DFT results

## Y4SbBi3 [P2/c], neutral Bi vacancy (site 1 of 3), 32-atom cell, from the pure elements
DFT-HSE06 results
remark: doubtful: it includes the strain energy of another functional's geometry
formation energy: 3.11 eV

## In<sub>2</sub>AlAs<sub>2</sub>Sb(010) [Cm, no. 8], 6.5 Å film
DFT-HSE06 results
calculated band gap: 0.86 eV

## Ti-Zn-Ga compound Ti<sub>5</sub>ZnGa<sub>2</sub> [I4/mmm, no. 139], (100) facet, 9.9 Å film
DFT-HSE06 results
calculated band gap: 0.00 eV

## zinc-blende boron monophosphide
MACE-MPA-0 (machine-learned potential) results
volume: 11.6 Å³/atom
observed: volume = 11.77 Å³/atom (diffraction)

## Ga<sub>2</sub>SnTe (gallium tin telluride) [I-42d, no. 122], (110) facet, 10.9 Å film
HISS+SOC results
calculated smallest direct gap: 1.113 eV

## Fe<sub>4</sub>Ir<sub>2</sub>GaGe (iron iridium gallium germanide) [P-4m2, no. 115], neutral gallium vacancy (VGa), 32-atom cell
PBEsol+DMFT results
largest lasting moment of a d shell in the paramagnet: 2.574 μB
largest instantaneous moment of a d shell: 2.786 μB

## CsLaTe2 [R-3m]
GAM results
remark: doubtful: it includes the strain energy of another functional's geometry
formation energy: -1.24 eV/atom

## InAlCl6, S substituting for Cl in a sheet, 1 in 24
HISS results
remark: doubtful
ionization energy: 8.83 eV

## Mg-Y-Pt compound MgYPt<sub>2</sub> [P4/mmm, no. 123], (110) facet, 4.9 Å film
BLYP results
calculated band gap: 0.00 eV

## Ru3IrNiAl5 [P4mm], Ni-site Cu (Cu_Ni), 1 of 4 replaced
DFT-r2SCAN results
density of states within about 0.4 eV of the Fermi level: 0.439 states/eV per atom

## cesium hexafluoroaurate(V) (CsAuF<sub>6</sub>) [R-3m, no. 166], (11-20) facet, 12.1 Å film
DFT-PBEsol results
calculated band gap: 2.25 eV

## RhAsS(001) [P2<sub>1</sub>3, no. 198], 14.4 Å film
DFT-r2SCAN results
ionization energy: 5.19 eV

## Ti<sub>2</sub>RuNiSb<sub>2</sub> (titanium ruthenium nickel antimonide) [I-42d, no. 122], (110) facet, 6.3 Å film
DFT-r2SCAN results
surface energy: 1.73 J/m2

## Hf5C4N [Immm]
PET-OMat-S (machine-learned potential) results
shear modulus (Hill average): 179.6 GPa
Young's modulus (Hill average): 431.4 GPa
Poisson's ratio (Hill average): 0.201
longitudinal speed of sound in a polycrystal: 6.120 km/s
transverse speed of sound in a polycrystal: 3.743 km/s
elastic Debye temperature: 532.1 K

## Ca-La-Bi compound CaLaBi<sub>6</sub> [P4/mmm, no. 123], neutral bismuth vacancy (VBi) (next to 8 Bi, 2 Ca and 2 La), 32-atom cell
HSE03 results
remark: doubtful
density of states within about 0.4 eV of the Fermi level: 0.518 states/eV per atom

## HfNb2Ga2 [P4/mbm], (100) surface, 14.0 Å film
HISS results
remark: doubtful: it includes the strain energy of another functional's geometry
surface energy: 2.82 J/m2

## Hf5Cu3 [P4/mmm], neutral N interstitial, 32-atom cell, Hf-rich
N12 results
remark: doubtful: it includes the strain energy of another functional's geometry
formation energy: -2.21 eV

## β-distrontium silicate, hafnium incorporated on the strontium sublattice (HfSr) (8-fold site), 1 in 8
DFT-r2SCAN results
lattice constant a: 5.598 Å
lattice constant b: 7.091 Å
lattice constant c: 10.86 Å
mean distance from the doped site to its 8 nearest neighbours: 2.457 Å
change in volume per atom: -2.236 %

## La5AgS8 [I-4], neutral S vacancy (site 2 of 2), 28-atom cell, from the pure elements
DFT-r2SCAN results
formation energy: 3.56 eV

## TiNbMo4Ru2 [R-3m], (11-20) surface, 6.6 Å film
r2SCAN+D3(BJ)-ATM results
calculated band gap: 0.00 eV

## BaSbGaS<sub>4</sub> [P2<sub>1</sub>/m, no. 11], germanium incorporated on the gallium sublattice (GeGa), 1 in 4
PET-OMat-S (machine-learned potential) results
substitution energy: 1.40 eV

## Y-Au-Al compound YAuAl [Pnma, no. 62]
DFT-r2SCAN results
formation energy: -0.91 eV/atom

## Au-Ag-In compound AuAg<sub>8</sub>In<sub>3</sub> [P3m1, no. 156], neutral antisite indium on the gold sublattice (InAu), 48-atom cell, from the pure elements
DFT-HSE06 results
remark: doubtful: it includes the strain energy of another functional's geometry
formation energy: -0.37 eV

## Ba<sub>2</sub>InO<sub>4</sub> (barium indium oxide) [I4/mmm, no. 139], (001) facet, 13.2 Å film
DFT-r2SCAN results
surface energy: 0.56 J/m2